Calculated properties

1. nickel selenide (NiSe) (space group R3m, no. 160): r2SCAN volume 16.0 A^3/atom; vs experimental value: NiSe (P63/mmc): volume = 15.55 Å³/atom (diffraction)
2. AuZr3N2(001) (space group No. 63): r2SCAN E$_{vac}$ − E$_F$ 3.29 eV
3. Ga$_4$V$_2$Er (space group I4/mmm, no. 139): r2SCAN ΔH$_f$ -0.48 eV atom⁻¹
4. β-platinum dioxide (space group Pnnm, no. 58): r2SCAN calculated band gap 0.83 eV; vs experimental value: PtO2 (P-3m1): band gap = 1.8 eV (nanostructure, quoted from Jin et al.)
5. Si: silicon with 3 Si added, in charge state +2, structure d22a92: PBEsol energy difference ΔE with respect to the starting configuration -0.53 eV
6. purple plague (AuAl$_2$), (331)-oriented surface: PBE surface energy σ 1.12 J m-2
7. Ag$_4$Ba$_3$S$_5$ (space group P$\bar{1}$, no. 2): r2SCAN+rVV10 magnetic moment 0.00 μB per atom
8. CdSrClF$_3$ (space group P4/nmm, no. 129): r2SCAN magnetic moment 0.00 μB per atom